We ran r²SCAN on Eu2 O7 Re2 (space group Ima2, No. 46) and found that its ΔEf is -2.37 eV/atom. We ran r²SCAN with spin–orbit coupling on Cu2 Mg2 P4 Sr3 (space group P-3m1, No. 164) and found that its valence-band spin-splitting energy is 0.00 meV, its α (VB spin splitting) is 0.00 eV Å, its conduction-band spin splitting Δc is 0.00 meV and its linear spin-splitting coefficient of the conduction band is 0.00 eV Å. We ran r²SCAN on TbPdSb2 (space group P4/nmm) and found that its mean Bader atomic volume of terbium is 17.7 Å^3, its mean Bader atomic volume of palladium is 19.3 Å^3 and its mean Bader atomic volume of antimony is 28.5 Å^3. We ran r²SCAN+rVV10 on Au3 Sb3 Sn1 (space group P-1, No. 2) and found that its ΔEf is 0.06 eV/atom. When Li2CePmSe4 (space group P2/m) is calculated with r²SCAN shifted to the HSE06 gap, the refractive index at 589 nm normal to the bc plane is 2.34, the nb(589 nm) is 2.45 and the nc(589 nm) is 2.46. When KNH2SeO3 (space group P21/c) is calculated with r²SCAN+rVV10 shifted to the HSE06 gap, the refractive index n for 589 nm light polarised at 39° to the c axis is 1.62, the principal refractive index at 589 nm (46° from a) is 1.66 and the nb(589 nm) is 1.66. When Cu2 Hg1 S2 Sn1 Te2 (space group C2, No. 5) is calculated with r²SCAN+rVV10, the volume-normalized absorption cross section of a small nanosphere in water (400–700 nm) is 9.9 μm²/μm³ and the volume-normalized absorption cross section of a small nanosphere in water (700–1350 nm) is 3.8 μm²/μm³. When Ag1 Mn1 Zn6 (space group P4/mmm, No. 123) is calculated with r²SCAN with spin–orbit coupling, the magnetization due to electron spin is 0.35 T. When Fe12 Sc1 (space group I4/mmm, No. 139) is calculated with r²SCAN with spin–orbit coupling, the magneto-crystalline anisotropy energy density K_MCA is -0.18 MJ/m³, the anisotropy energy E_ani is -0.016 meV per magnetic atom and the magnetization due to electron spin is 2.13 T. When ordered Cd0.5Zn0.5S (space group P-4m2, No. 115) is calculated with r²SCAN shifted to the HSE06 gap, the theoretical absorption onset relative to the band gap is 0.04 eV, the photon energy at which the direct absorption coefficient reaches 10 μm⁻¹ is 3.80 eV, the direct absorption coefficient at 589 nm is 0.00 per μm and the theoretical maximum power conversion efficiency of a 0.5 μm thick solar cell from direct absorption is 10.6 %. When Pd6 Zn1 (space group R-3m, No. 166) is calculated with r²SCAN, the zz component of the Zn electric-field-gradient tensor in its principal axis system is -0.48 ×10²¹ V/m², the EFG asymmetry parameter η at the Zn site is 0.00, the magnitude of CQ(Zn) is 1.41 MHz and the max. NQR freq. (Zn) is 0.424 MHz. We ran r²SCAN on Ga1 Nb2 Ni9 (space group P4/mmm, No. 123) and found that its plasma frequency is 2.22 eV, its Fermi velocity vF (rms) is 1.83 ×10⁵ m/s, its ρ0λ product is 20.6 ×10⁻¹⁶ Ω m², its minimum plasma frequency is 1.68 eV, its ωp,max is 2.44 eV and its product of resistivity and electron mean free path along the most favourable axis is 16.5 ×10⁻¹⁶ Ω m². We ran r²SCAN+rVV10 on RbEuSb (space group P4/nmm) and found that its hole effective mass mh* in the (001) plane is 30 m_0. We ran r²SCAN+rVV10 on difluorobenzene (space group P2_1/c, No. 14) and found that its average QTAIM charge of C is 0.17 e, its average QTAIM charge of H is 0.09 e and its average QTAIM charge of F is -0.68 e. We ran r²SCAN+rVV10 on BaAg2Te2Se6 (space group P-1) and found that its mean Bader atomic volume of silver is 20.3 Å^3, its mean Bader atomic volume of barium is 27.1 Å^3, its mean Bader atomic volume of tellurium is 24.2 Å^3 and its mean Bader atomic volume of selenium is 30.6 Å^3. When (NH4)2PO3F (space group Pna21) is calculated with r²SCAN+rVV10, the average QTAIM charge of N is -1.23 e, the average QTAIM charge of H is 0.51 e, the average QTAIM charge of P is 3.86 e, the average QTAIM charge of O is -1.55 e and the average QTAIM charge of F is -0.85 e. We ran r²SCAN on Ga1 In4 Mg4 (space group I4/mmm, No. 139) and found that its DOS at the Fermi level is 0.34 per eV per atom. When Cr2 Pd1 Te6 (space group P-31m, No. 162) is calculated with r²SCAN+rVV10, the theoretical band gap including spin-orbit coupling is 0.00 eV. We ran r²SCAN on Ag2 Au4 Mg1 Sr1 (space group R-3m, No. 166) and found that its energy width ΔE of the hyperbolic window is 0.00 eV and its mean imaginary dielectric constant ε₂ due to interband transitions at wavelengths of 800 to 2500 nm is 39. When Ba2 O6 Pu1 (space group C2/m, No. 12) is calculated with r²SCAN, the magnetic polarization J is 0.15 T. When YPd4In6 (space group I-42m) is calculated with r²SCAN, the imaginary part of the interband dielectric function at 3 eV is 13 and the imaginary part of the interband dielectric function at 5 eV is 5.9. We ran r²SCAN on In1 Pd2 Se3 (space group P-3m1, No. 164) and found that its real relative permittivity (n² − k²) at 633 nm is 1.7 and its imaginary part of the dielectric function at 633 nm is 19. We ran r²SCAN on Mg1 O3 Zn2 (space group Immm, No. 71) and found that its r²SCAN energy gap without spin-orbit interaction is 2.41 eV. Measurements on Mg1 O3 Zn2 (alloy, P63mc) find a band gap of 3.99 eV (film, optical transmission). When Au1 Sc2 Si2 (space group P4/mbm, No. 127) is calculated with r²SCAN, the plasma frequency is 3.48 eV, the Fermi velocity vF (rms) is 4.21 ×10⁵ m/s, the ρ0λ product is 17.6 ×10⁻¹⁶ Ω m², the minimum plasma frequency is 3.33 eV, the ωp,max is 3.55 eV and the product of resistivity and electron mean free path along the most favourable axis is 17.4 ×10⁻¹⁶ Ω m². When Sr2Au4Sn3Ge (space group P-4m2) is calculated with r²SCAN, the imaginary part of the interband dielectric function at 3 eV is 11 and the imaginary part of the interband dielectric function at 5 eV is 5.9. When Fe2TcCl8 (space group C2/m) is calculated with r²SCAN+U+rVV10, the electron mass 2° off the c-axis is 14 m_0 and the electron mass parallel to the b-axis is 18 m_0. When As1 C1 Hf1 Ti1 (space group P-6m2, No. 187) is calculated with r²SCAN, the intensity reflection coefficient at 450 nm is 42 %, the intensity reflection coefficient at 550 nm is 41 %, the intensity reflection coefficient at 633 nm is 42 % and the intensity reflection coefficient at 650 nm is 43 %. We ran r²SCAN on O2 S1 Sr2 Te1 Zn2 (space group P3m1, No. 156) and found that its K0 is 59 GPa. We ran r²SCAN+rVV10 on Ge1 Sr2 Te4 (space group P2_1/m, No. 11) and found that its zz component of the Ge electric-field-gradient tensor in its principal axis system is 1.98 ×10²¹ V/m², its EFG asymmetry parameter η at the Ge site is 0.85, its magnitude of CQ(Ge) is 9.41 MHz and its max. NQR freq. (Ge) is 1.47 MHz. When Ca1 Y4 Zn5 (space group P4/mmm, No. 123) is calculated with r²SCAN, the V/N is 23.0 Å^3/atom. When Cl1 I2 Sc1 (space group C2/m, No. 12) is calculated with r²SCAN+rVV10, the magnitude of CQ(I) is 334 MHz, the max. NQR freq. (I) is 99.6 MHz, the zz component of the Cl electric-field-gradient tensor in its principal axis system is -5.10 ×10²¹ V/m², the EFG asymmetry parameter η at the Cl site is 0.55, the magnitude of CQ(Cl) is 10.1 MHz and the max. NQR freq. (Cl) is 5.28 MHz. When C10H8BrN (space group P2_1/c, No. 14) is calculated with r²SCAN+rVV10 shifted to the HSE06 gap, the refractive index extrapolated to infinite wavelength is 1.95, the optical permittivity ε_opt is 3.81, the n(589 nm) is 2.06, the double refraction at long wavelengths is 0.376, the birefringence Δn at 589 nm is 0.454 and the Abbe number is 9.5.